Computed values

With r2SCAN, we obtain for PbCdSn2Se4 (C2/m) a V/N of 27.0 A^3/atom.
Calculations on Ti8Fe2ZnCd (No. 139) (+0.75% uniaxial deformation along [001]) with PET-OMat-S (machine-learned potential) yield a V/N of 15.9 A^3/atom.
With LC-ωPBE, we obtain for Ga6NP4As (No. 156) a V/N of 18.3 A^3/atom.
With PBEsol, we obtain for LiCuInAlTeS3 (No. 1) a V/N of 22.0 A^3/atom.
Calculations on Sr2PdZn (No. 160) with LDA yield a V/N of 30.1 A^3/atom.
Calculations on scheelite-type YVO4 (I41/a) with PBEsol+U yield a V/N of 11.6 A^3/atom. When YVO4 (I41/amd) is measured, the volume is 13.28 Å³/atom (diffraction).
Calculations on Ta2NbNi (No. 123) with MACE-MPA-0 (machine-learned potential) yield a V/N of 16.4 A^3/atom.
Calculations on BaMgCu2 (No. 160) with PBEsol yield a V/N of 24.4 A^3/atom.
With HSE06, we obtain for chalcopyrite-type zinc germanium phosphide a V/N of 20.1 A^3/atom. Measurements on ZnGeP2 (I-42d) find a volume of 20.05 Å³/atom (diffraction).
With PET-OMAD-S (machine-learned potential), we obtain for CaGe2Si2 (No. 194) a V/N of 20.0 A^3/atom.
Calculations on LaNiCuZn (No. 160) with BEEF-vdW yield a V/N of 19.4 A^3/atom.
Calculations on Ga2Al2PSb2As (No. 5) with LDA yield a V/N of 24.3 A^3/atom.
Calculations on lithium zinc nitride (LiZnN) (No. 216) with rSCAN yield a V/N of 9.6 A^3/atom. Experiment gives it a volume of 9.67 Å³/atom (diffraction).
With LDA, we obtain for Mg2CdZnTe4 (Amm2) a V/N of 31.3 A^3/atom.
Calculations on V4TiC4 (No. 87) with r2SCAN yield a V/N of 10.1 A^3/atom.
Calculations on AuSn2 (No. 58) (under biaxial strain of +3% in the (010) plane) with rev-vdW-DF2 yield a V/N of 26.1 A^3/atom. When unstrained AuSn2 (Pbca) is measured, the volume is 23.88 Å³/atom (diffraction).
Calculations on V3CN2 (No. 71) with PBEsol yield a V/N of 8.6 A^3/atom.
With BLYP, we obtain for Ca2AuMg (No. 123) a V/N of 27.4 A^3/atom.
With HISS, we obtain for Y2CSe (R-3m) a V/N of 20.0 A^3/atom.
With AM05, we obtain for HfAu2Cu (No. 123) a V/N of 16.3 A^3/atom.
Calculations on Sr3Sc2O5S (No. 123) (under biaxial strain of +0.75% in the (001) plane) with AM05 yield a V/N of 16.2 A^3/atom.
Calculations on HfTiCu4In2 (P4/mmm) with PBEsol yield a V/N of 15.2 A^3/atom.
With r2SCAN, we obtain for HfPdZn4 (No. 123) a V/N of 15.2 A^3/atom.
With MS0, we obtain for TlAgS (No. 187) a V/N of 24.4 A^3/atom.